Nb2PtV (P42/mmc, No. 131) ((100)-layered antiferromagnetic order) was studied in HSEsol, where its theoretical band gap equals 0.0 eV.
Within r2SCAN meta-GGA, CoNi2RuSi8 (R-3m, No. 166) (under an applied pressure of 3 GPa) is found to have a theoretical band gap of 0.0 eV.
Within DD-r²SCANH, AgBC4N4 (P-43m, No. 215) is found to have a theoretical band gap of 8.5 eV.
Within AM05, Ti2V2CN3 (Cmmm) (+3.6% uniaxial strain along [001], other dimensions held) is found to have a theoretical band gap of 0.0 eV.
Li4Sc4SeTe7 (R3m, No. 160) was studied in DFT (PBEsol), where its theoretical band gap equals 0.3 eV.
W2Mo2SSe7 (P3m1) (+1% biaxial strain in the (0001) plane) was studied in DFT-LDA, where its theoretical band gap equals 0.4 eV.
Within HSE06 hybrid DFT, MgZnSe2 (P1) is found to have a theoretical band gap of 2.9 eV.
Within HSE06@PBE, Ba2BiTaO6 (C2/m) is found to have a theoretical band gap of 3.5 eV. In experiments on Ba2BiTaO6 (R-3), the band gap is 3.2 eV (film, 40 nm, optical absorption).
Within vdW-DF3-opt1, MgTe (R3m, No. 160) is found to have a theoretical band gap of 2.4 eV. As measured, MgTe (phase not stated) has a band gap of 3.49 eV.
Within HSEsol, HfIn2Rh4Si (P4/mmm, No. 123) ((001) biaxial strain, ε = +1%) is found to have a theoretical band gap of 0.0 eV.
Within r²SCAN0, KAg3ZrSe2S2 (Cmm2) (+3% biaxial strain in the (001) plane) is found to have a theoretical band gap of 3.0 eV.
Pd2SeS3 (P21) (-2.4% biaxial strain in the (001) plane, other dimensions held) was studied in M06-SX, where its theoretical band gap equals 1.4 eV.
Within DFT (PBEsol), Bi2O2Se (I4/mmm, No. 139) (under uniaxial strain of -2.4% in the [100] direction) is found to have a theoretical band gap of 0.4 eV.
CaMgTi4O8 (Amm2) was studied in HSE06 hybrid DFT (remark: doubtful), where its theoretical band gap equals 0.8 eV.
Within rVV10, ZrTiSe4 (P2/m) (-2% uniaxial strain along [010]) is found to have a theoretical band gap of 0.0 eV.
O6PbSiTi2 (Fm-3m, No. 225) (under an applied pressure of 8 GPa) was studied in HSE06 hybrid DFT, where its theoretical band gap equals 2.6 eV.
CaCl2I2Rb2 (I4/mmm, No. 139) was studied in DD-r²SCANH, where its theoretical band gap equals 6.7 eV.
Au9Bi2In3Sb (R3, No. 146) (under an applied pressure of 2 GPa) was studied in DFT-LDA, where its theoretical band gap equals 0.0 eV.
HfO8Ru2Ta (C2/m, No. 12) was studied in r2SCAN meta-GGA, where its theoretical band gap equals 0.0 eV.
Within vdW-DF-C09, HfO5SeZr (Pm, No. 6) is found to have a theoretical band gap of 1.0 eV.
Within PBEsol+DMFT, Co6Si4Ti (P-6m2, No. 187) is found to have a theoretical band gap of 0.0 eV.
Within HSE12, B4MgSn (P6/mmm, No. 191) is found to have a theoretical band gap of 0.0 eV.
Within evGW0@r²SCAN, Be3Hg2Se3Te2 (Cm, No. 8) (under uniaxial strain of +2% in the [010] direction) is found to have a theoretical band gap of 1.7 eV.
AlAs4B2Ga (Imm2, No. 44) was studied in DFT (PBEsol), where its theoretical band gap equals 0.0 eV.
Within PBEsol+SOC, CuSe4Zn3 (P-43m, No. 215) is found to have a theoretical band gap of 0.0 eV.
Within r2SCAN meta-GGA, SSn7Te6 (C2/m, No. 12) (same cell size and shape as Pb7STe6) is found to have a theoretical band gap of 0.3 eV.
GeO8Sn3 (Pmmm, No. 47) (+1% (010) biaxial strain, out-of-plane dimension fixed) was studied in mBJ, where its theoretical band gap equals 2.2 eV.
alpha-O2Te (P41212, No. 92) (under uniaxial strain of -2% in the [001] direction) was studied in DD-r²SCANH, where its theoretical band gap equals 4.6 eV. Measurements on unstrained O2Te (α, P41212) find an optical gap of 3.75 eV.
Within HSE12s, CuPtRhTi (Pmmm, No. 47) (under an applied pressure of 6 GPa) is found to have a theoretical band gap of 0.0 eV.
AuCu2Li (I-4m2, No. 119) was studied in DFT-LDA, where its theoretical band gap equals 0.0 eV.
Within r2SCAN meta-GGA, PTa (I41md, No. 109) ((100) biaxial strain, ε = -1.5%) is found to have a theoretical band gap of 0.0 eV. In experiments on unstrained PTa (I41md), the band gap is 0 eV (metallic, no gap).
Within HSE06@PBE, AuCs3Ge4 (Pmmn, No. 59) is found to have a theoretical band gap of 1.3 eV.